Computed values

We ran vdW-DF3-opt2 on D022 VNi3 and found that its magnetic moment per atom is 0.0 μ_B/atom.

When monoclinic MnWO4 [P2/c, monoclinic] is calculated with LAK (remark: in its own antiferromagnetic order), the magnetic moment per atom is 0.0 μ_B/atom.

We ran vdW-DF2 on ilmenite FeTiO3 [R-3, rhombohedral] and found that its magnetic moment per atom is 0.8 μ_B/atom.

When orthorhombic EuCdGeSe4 [Ama2, orthorhombic] is calculated with r2SCANh (remark: in its own antiferromagnetic order), the magnetic moment per atom is 0.0 μ_B/atom.

When fluorite-type LaH2 is calculated with B3LYP, the magnetic moment per atom is 0.0 μ_B/atom.

We ran revTPSS on Ni2MnIn [Fm-3m] and found that its magnetic moment per atom is 1.1 μ_B/atom. When it is measured, the saturation moment per atom is 1.11 μB (L21, spontaneous magnetisation at 4.2 or 5 K).

We ran LDA on hexagonal Co2Al5 [P6_3/mmc, hexagonal] and found that its magnetic moment per atom is 0.0 μ_B/atom.

We ran r2SCAN on orthorhombic CeSi [Pnma, orthorhombic] and found that its magnetic moment per atom is 0.7 μ_B/atom. When it is measured, the saturation moment per atom is 0.875 μB (orthorhombic FeB-type, single crystal).